LuNiGe2 (Immm): theory against experiment

Volume. Experiment gives 16.95 Å³/atom (293 K, diffraction). Calculations give 16.83 Å³/atom with DFT-r2SCAN and 17.21 Å³/atom with DFT-PBE.